Calculated properties

According to revPBE, HfPd5 [F-43m] has a calculated bandgap of 0.00 eV.

According to HSE06@PBE, monoclinic ZrMo2O8 [C2/c] (+1.5% biaxial strain in the (010) plane) has a calculated bandgap of 4.61 eV.

According to HSE03, AlBN2 [P3m1] has a calculated bandgap of 5.27 eV.

According to DFT-HSE06, YAlN2 [P3m1] has a calculated bandgap of 2.92 eV.

According to GW (G0W0 from PBE), InF3 [Pm-3m] has a calculated bandgap of 7.29 eV. Experiment gives InF3 (R-3c) a band gap of 8.2 eV.

At the GW (G0W0 from PBE) level, Zn2SeTe [P3m1] shows a calculated bandgap of 0.99 eV. When ZnSe0.5Te0.5 (alloy, F-43m) is measured, the band gap is 2.12 eV.

According to DFT-PBE, BiPbGeTaO6 [F-43m] has a calculated bandgap of 0.00 eV.

At the DFT (LDA) level, MoVS4 [P-3m1] shows a calculated bandgap of 0.00 eV.

At the PBEsol0 level, 36R-ZnS shows a calculated bandgap of 3.87 eV. Experiment gives ZnS (phase not stated) a band gap of 3.8 eV (298 K).

At the LAK level, SrSnHf2O6 [P4/mmm] shows a calculated bandgap of 3.60 eV.

According to DFT-PBEsol, Pb2SnTiO6 [Pmm2] has a calculated bandgap of 2.14 eV.

According to DFT-PBE, AlPO4 [P2_1] (-1.5% biaxial strain in the (010) plane) has a calculated bandgap of 5.50 eV. Measurements on unstrained AlPO4 (phase not stated) find an optical gap of 8.1 eV.

According to DFT-r2SCAN, TiZr2O6 [Immm] (at 6 GPa) has a calculated bandgap of 2.19 eV.

At the PBE0@PBE level, Ga2AlAsSb2 [Imm2] shows a calculated bandgap of 1.49 eV.

According to SCAN, In3PAs2 [C222_1] has a calculated bandgap of 0.21 eV. In experiments on In3PAs2 (alloy, F-43m), the band gap is 0.7 eV (0 K, transmission edge and photoluminescence).

According to DFT-PBEsol, TiCo2Bi [Fm-3m] has a calculated bandgap of 0.00 eV.

According to r2SCAN+rVV10, LaPt3Ga2 [P6/mmm] (+1% biaxial strain in the (0001) plane) has a calculated bandgap of 0.00 eV.

At the PBE+D2 level, h-BN [P63/mmc] (+3.38% shear strain between [11-20] and [1-100]) shows a calculated bandgap of 3.52 eV. In experiments on unstrained BN (hexagonal, P63/mmc), the band gap is 6.4 eV (approximate).

At the HSEsol level, Ge2NbAsTe5 [P3m1] shows a calculated bandgap of 0.00 eV.

According to PBE0@PBE, ZnSe [P3m1] (on the lattice of ZnS) has a calculated bandgap of 3.81 eV. Measurements on unstrained ZnSe (F-43m) find a band gap of 2.8 eV (bulk).

According to DFT-HSE06, Al2In2BiAs2Sb [Pmm2] (remark: doubtful: the step to a band edge, which was taken from another method's bands, may not hold here) has a calculated bandgap of 0.00 eV.

At the HSE06@PBE level, Zn3SSeTe [Cm] (-1.6% uniaxial strain along [010]) shows a calculated bandgap of 1.77 eV.

At the DFT (LDA) level, ordered Sn0.5Si0.5O2 [P321] shows a calculated bandgap of 2.22 eV.

According to PBE0, SrMg2N2 [P-3m1] (-3.6% biaxial strain in the (0001) plane) has a calculated bandgap of 3.52 eV.

At the DFT-PBE level, Heusler TiCo2Sn [Fm-3m] (at 4.5 GPa) shows a calculated bandgap of 0.00 eV.

At the DFT (LDA) level, ordered WS1.75Te0.25 [Cm] shows a calculated bandgap of 0.82 eV.

At the revPBE level, GaBAs2 [R3m] (on the lattice of GaBP2) (remark: doubtful: so small a gap may close between the k-points) shows a calculated bandgap of 0.06 eV.

At the DFT (LDA) level, Sc4YN5 [I4/mmm] (+1% uniaxial strain along [001], other dimensions held) shows a calculated bandgap of 0.00 eV.

At the vdW-DF-C09 level, CuZnPI [Pmm2] (at 1 GPa) shows a calculated bandgap of 0.00 eV.

According to HSE06@PBE, ordered Ge0.25Si0.75 [Pmn2_1] has a calculated bandgap of 1.08 eV.

According to PBE0, NaLiSbNbO6 [R3] has a calculated bandgap of 4.85 eV.

According to DFT-PBEsol, CoFe [Pm-3m] (+1% uniaxial strain along [111]) has a calculated bandgap of 0.00 eV. As measured, unstrained CoFe (phase not stated) has a band gap of 0 eV (metallic, no gap).